First-principles data

PBE gives GaAlO3 (space group R-3) (+2.4% biaxial strain in the (10-10) plane) an atomic volume of 9.7 Å^3/atom.
r²SCAN predicts that cubic CsPbBr3 (space group Pm-3m) has an atomic volume of 41.8 Å^3/atom. In experiments on it, the volume is 40.45 Å³/atom (diffraction).
r²SCAN predicts that Ni₃Ru₇ (space group Amm2) (+0.8% (100) biaxial strain) has an atomic volume of 12.8 Å^3/atom.
PBEsol gives MgCr2O4 (space group I41/amd) (+2% biaxial strain in the (001) plane) an atomic volume of 10.2 Å^3/atom. Experimentally, unstrained MgCr2O4 (I41/amd) has a volume of 10.31 Å³/atom (diffraction).
PBEsol predicts that AsNb₅P₅Ta (space group Cm) (+2.25% (010) biaxial strain) has an atomic volume of 16.2 Å^3/atom.
PBEsol gives Ge₂Se₃Sn (space group I4/mmm) an atomic volume of 23.2 Å^3/atom.
PET-OMAD-S (machine-learned potential) predicts that Na₆O₈SiW (space group P2) (-1% (100) biaxial strain) has an atomic volume of 11.6 Å^3/atom.
PBEsol gives Cd₂Mg₂SeTe₃ (space group Fmm2) (+2.4% (001) biaxial strain) an atomic volume of 32.4 Å^3/atom.
rigid-ion Morse (force field) gives Ba₂O₉SrTi₃ (space group Amm2) (uniaxial [100] strain of -1.5%) (remark: doubtful) an atomic volume of 12.5 Å^3/atom.
SCAN gives CdTe₂Zn (space group P3m1) an atomic volume of 31.4 Å^3/atom.
PBE+D4 gives AlAsIn₃Sb₃ (space group R3m) an atomic volume of 25.5 Å^3/atom.
PBE gives B20 nickel monosilicide (space group P2₁3) (uniaxial [111] strain of -1.5%) an atomic volume of 11.5 Å^3/atom. In experiments on unstrained NiSi (Pnma), the volume is 12.15 Å³/atom (diffraction).
SevenNet-0 (machine-learned potential) gives VMo2N3 (space group P-6m2) an atomic volume of 9.8 Å^3/atom.
PBEsol gives BaO₃Ta (space group P6₃/mmc) an atomic volume of 14.4 Å^3/atom.
rev-vdW-DF2 gives Ge₄SSeTe₂ (space group Pm) (Pm-ordered, unlike-pair fraction 17%) an atomic volume of 25.1 Å^3/atom.
EAM (force field) gives Mo₃W (space group P2/m) (uniaxial [001] strain of +1.2%) an atomic volume of 15.8 Å^3/atom.
PET-MAD-S 1.6 (machine-learned potential) gives cubic perovskite barium titanate (at a pressure of 2 GPa) an atomic volume of 12.6 Å^3/atom. Measurements on BaTiO3 (Pm-3m) at ambient pressure find a volume of 12.87 Å³/atom (diffraction).
rev-vdW-DF2 gives HfSeTe (space group P3m1) an atomic volume of 27.4 Å^3/atom.
PET-MAD-S 1.6 (machine-learned potential) predicts that SeSn₃Te₂ (space group C2/m) has an atomic volume of 30.8 Å^3/atom.
PBEsol predicts that PrAu2Al2 (space group P4/nmm) (+0.75% biaxial strain in the (110) plane) has an atomic volume of 19.9 Å^3/atom.
RPBE gives Ti2CSi (space group R-3m) (+0.75% biaxial strain in the (10-10) plane) an atomic volume of 13.6 Å^3/atom.
PBE predicts that CdSb (space group Pbca) has an atomic volume of 30.3 Å^3/atom. As measured, CdSb (Pbca) has a volume of 28.46 Å³/atom (diffraction).
PBE gives rock salt hafnium carbide (space group Fm3̄m) (-2% (001) biaxial strain) an atomic volume of 12.2 Å^3/atom.
PBE gives TaAl (space group Cmmm) an atomic volume of 16.8 Å^3/atom.
PBE predicts that MoN₄TaW₂ (space group P3m1) (uniaxial [11̄00] strain of -1.2%) has an atomic volume of 10.2 Å^3/atom.
r²SCAN predicts that BiCsO₈Re₂ (space group P3̄m1) (-3% (0001) biaxial strain) has an atomic volume of 21.5 Å^3/atom.
SCAN gives GeSiW (space group Cmcm) (uniaxial [100] strain of -1.6%) an atomic volume of 13.9 Å^3/atom.
PBE+D3(BJ) gives AlB₃N₂P₂ (space group P3m1) an atomic volume of 10.6 Å^3/atom.
PBE predicts that AuHgPb₈ (space group C222) has an atomic volume of 31.2 Å^3/atom.
PBEsol gives FeCo2Ni (space group P4/mmm) (+1% biaxial strain in the (100) plane) an atomic volume of 10.6 Å^3/atom.
PBE predicts that AgF₃Li₂ (space group I4/mmm) has an atomic volume of 12.2 Å^3/atom.
PBEsol+D3(BJ) predicts that Li4OS (space group P-43m) has an atomic volume of 16.7 Å^3/atom.